Calculated properties

BeTe (F-43m), Rh substituting for Be, 1 in 27 by DD-r²SCANH (remark: doubtful) → calculated largest spacing between adjacent energy levels near the Fermi level 1.256 eV [experiment: undoped BeTe (zincblende, F-43m): band gap 2.7 eV]
CsK2YI6 (R3), neutral cesium-on-potassium antisite (site 1 of 2), 30-atom simulation cell by rMGGAC → calculated largest spacing between adjacent energy levels near the Fermi level 4.275 eV, calculated energy gap between occupied and unoccupied states 4.275 eV
LiCrS2 (C2/m), neutral chromium-on-lithium antisite, 32-atom simulation cell by DD-r²SCANH → calculated largest spacing between adjacent energy levels near the Fermi level 1.042 eV, calculated energy gap between occupied and unoccupied states 0.441 eV, net spin magnetic moment per cell 5 μ_B, largest single-site spin moment (m_max) 3.744 μ_B
Ag2BiO3 (Pnn2), oxygen-site phosphorus (site 1 of 3), 1 out of 12 by DFT-LDA → calculated largest spacing between adjacent energy levels near the Fermi level 0.775 eV, calculated energy gap between occupied and unoccupied states 0.000 eV [experiment: Ag2BiO3 (Pnn2): optical gap 1.25 eV (roughly, at an unstated temperature, by spectroscopic ellipsometry, on a polycrystal)]
CsAuCdSe2 (C2/m), neutral cesium vacancy defect, 30-atom simulation cell by mBEEF → calculated largest spacing between adjacent energy levels near the Fermi level 2.490 eV, calculated energy gap between occupied and unoccupied states 0.000 eV
B-niobium(V) oxide (C2/c), niobium-site selenium, 1 out of 8 by HSE06 hybrid DFT → calculated largest spacing between adjacent energy levels near the Fermi level 2.051 eV, calculated energy gap between occupied and unoccupied states 1.325 eV, net spin magnetic moment per cell 1 μ_B, largest single-site spin moment (m_max) 0.159 μ_B [experiment: undoped Nb2O5 (phase not stated): band gap 3.4 eV (approximate)]
Cd5ZnSe5Te (Pmm2), neutral cadmium vacancy defect (site 3 of 5), 24-atom simulation cell by HSE06 hybrid DFT → calculated largest spacing between adjacent energy levels near the Fermi level 1.800 eV, calculated energy gap between occupied and unoccupied states 1.800 eV
Cs2Te3 (Immm), neutral Te vacancy (4-fold site), 35-atom cell by HSE06 hybrid DFT → calculated largest spacing between adjacent energy levels near the Fermi level 1.594 eV, largest single-site spin moment (m_max) 0.099 μ_B